crystal; symmetry; case; functional; remark; result; expt.
O3-NaCoO2; R-3m; -; PBEsol+U; doubtful; hole mass (harmonic mean over directions) 3.285 m_e; -
monoclinic CdAl2Se2Te2; C2, no. 5; +3% equibiaxial strain in (001); PW91; -; hole mass (harmonic mean over directions) 0.334 m_e; -
ScAlN2; R-3m; +2.4% biaxial strain in the (10-10) plane; PBE; -; "hole mass (harmonic mean over directions) 0.473 m_e; energy relative to the unstrained cell 16.34 meV/atom; mean in-plane stress, positive in tension 10.41 GPa"; -
Cs2PbF6; Fm-3m; at 2 GPa; PBE; doubtful; hole mass (harmonic mean over directions) 5.675 m_e; -
hexagonal Sn6SiO8; P63mc, no. 186; -; PBEsol; doubtful; hole mass (harmonic mean over directions) 1.383 m_e; -
rhombohedral CdZnC2S6; R-3, no. 148; -; PBE; -; hole mass (harmonic mean over directions) 0.877 m_e; -
rhombohedral MgCdZn4S6; R3m, no. 160; biaxially strained by +1% in the (11-20) plane, cell otherwise fixed; LDA; -; "hole mass (harmonic mean over directions) 0.539 m_e; energy relative to the unstrained cell 1.880 meV/atom; mean in-plane stress, positive in tension 1.717 GPa"; -
orthorhombic ordered InP0.4As0.6; Imm2, no. 44; -; r2SCAN; -; hole mass (harmonic mean over directions) 0.079 m_e; -
rhombohedral NaYF4; R-3m, no. 166; -; PBEsol; doubtful; hole mass (harmonic mean over directions) 2.190 m_e; -
cubic perovskite PbTiO3; -; -; PBEsol; -; hole mass (harmonic mean over directions) 0.428 m_e; -
monoclinic ordered WS1.5Se0.5; Cm, no. 8; -; PBE; -; hole mass (harmonic mean over directions) 0.679 m_e; -
Sn2SSe3; P3m1; -0.75% biaxial strain in the (0001) plane; PBE+D3(BJ); doubtful; hole mass (harmonic mean over directions) 0.535 m_e; -
trigonal InGa2BN4; P3m1, no. 156; under 12 GPa; r2SCAN; -; hole mass (harmonic mean over directions) 0.586 m_e; -
BaSnGe3O9; P-6c2; at 8 GPa; WC; -; hole mass (harmonic mean over directions) 3.443 m_e; -
GeSi2; P-3m1; -2% biaxial strain in the (0001) plane; PBEsol; doubtful: the gap is so narrow that the bands may be inverted; hole mass (harmonic mean over directions) 0.181 m_e; -
PbZnSSe; P3m1; -; r2SCAN+D3(BJ); -; hole mass (harmonic mean over directions) 0.341 m_e; -
CaV2O6; C2/m; -; SCAN; -; hole mass (harmonic mean over directions) 5.657 m_e; -
tetragonal Pb2TiSnO6; P4mm, no. 99; +3.6% equibiaxial strain in (110); PBE; -; hole mass (harmonic mean over directions) 0.646 m_e; -
monoclinic In2GaAl3N6; Cm, no. 8; -; LAK; doubtful; hole mass (harmonic mean over directions) 1.181 m_e; -
tetragonal SrCu2S2; I4/mmm, no. 139; -; PBEsol; -; "hole mass (harmonic mean over directions) 1.254 m_e; shear modulus (Hill average) 30.48 GPa; Young's modulus (Hill average) 81.24 GPa; elastic constant C11 155.8 GPa; elastic constant C12 32.63 GPa"; -
monoclinic BaSrP4O12; P2/m, no. 10; -; PBEsol; -; hole mass (harmonic mean over directions) 2.834 m_e; -
rhombohedral CuAlAsCl; R3m, no. 160; +1.2% equibiaxial strain in (0001); vdW-DF-cx; -; "hole mass (harmonic mean over directions) 0.383 m_e; energy relative to the unstrained cell 2.262 meV/atom; mean in-plane stress, positive in tension 1.337 GPa"; -
orthorhombic Pb2BiTaO6; Pmm2, no. 25; -; r2SCAN+rVV10; doubtful; hole mass (harmonic mean over directions) 1.513 m_e; -
AgBP2S6; -; sheet, under an in-plane biaxial strain of +1.5%; PBEsol+D3; doubtful: it relaxed to a cell whose proportions differ from the given one's by over 8%; "hole mass (harmonic mean over directions) 0.770 m_e; energy relative to the unstrained cell 3.478 meV/atom; mean in-plane stress, positive in tension 1.163 N/m"; -
orthorhombic Ba2ScTaO6; Pmm2, no. 25; uniaxial [100] strain of +3%, laterally clamped; r2SCAN; doubtful; hole mass (harmonic mean over directions) 1.781 m_e; -
wolframite NiWO4; -; -3.6% uniaxial deformation along [001]; PBEsol; -; "hole mass (harmonic mean over directions) 0.985 m_e; largest spin moment on one atom 1.506 μB; energy relative to the unstrained cell 10.67 meV/atom; uniaxial stress, positive in tension -8.787 GPa"; NiWO4 (P2/c): ordered moment = 2.25 μB (for Ni, by neutron diffraction, on a single crystal)
calcite-type InBO3; -; biaxially strained by -4.5% in the (10-10) plane, cell otherwise fixed; PBEsol; -; "hole mass (harmonic mean over directions) 1.326 m_e; energy relative to the unstrained cell 56.67 meV/atom; mean in-plane stress, positive in tension -20.64 GPa"; -
BaCaTi2O6; P4/mmm; +1% uniaxial strain along [110]; r2SCAN; doubtful; hole mass (harmonic mean over directions) 1.215 m_e; -
tetragonal CaPbF4; P4/nmm, no. 129; -; LDA; -; hole mass (harmonic mean over directions) 2.319 m_e; -
trigonal ZrGeSi2O8; P3m1, no. 156; keeping the TiGeSi2O8 lattice; r2SCAN; doubtful; hole mass (harmonic mean over directions) 2.099 m_e; -
monoclinic SiWO5; Pm, no. 6; biaxially strained by +1.5% in the (001) plane, cell otherwise fixed; rev-vdW-DF2; doubtful; hole mass (harmonic mean over directions) 3.504 m_e; -
trigonal SnSi2C3; P3m1, no. 156; -; WC; -; hole mass (harmonic mean over directions) 0.482 m_e; -